DFT results

| crystal | symmetry | method | remark | Debye temperature from elastic wave velocities [K] | lab value |
|---|---|---|---|---|---|
| Mo3W4 | C2/m, No. 12 | PBEsol | - | 405.9 | - |
| MoP | Pnma, No. 62 | r²SCAN | - | 552.6 | MoP (hexagonal WC-type, P-6m2): Debye temperature 573 K (single crystal, calorimetric, specific heat) |
| AuScBaSe3 | P21/m, No. 11 | PBEsol | - | 212.4 | - |
| Nb2TiSi6 | C222, No. 21 | PET-OMat-S (machine-learned potential) | - | 646.4 | - |
| CoPtCu12 | R-3 | MACE-MPA-0 (machine-learned potential) | not the ground state | 329.0 | - |
| Ca3SrBa4Te8 | R-3m, No. 166 | PET-MAD-S 1.6 (machine-learned potential) | - | 201.6 | - |
| MoRuAl4 | Cmmm | PBEsol | - | 389.4 | - |
| IrCoGe2 | Fm-3m | PBEsol | - | 248.8 | - |
| Lu3Au5 | P-62m | PBEsol | - | 203.6 | - |
| FeReP | Pnma, No. 62 | PBEsol | - | 527.8 | - |
| Al2InC | C2/m, No. 12 | r²SCAN | - | 464.3 | - |
| Ga5Co4Rh | P4/mmm, No. 123 | PBEsol | - | 401.8 | - |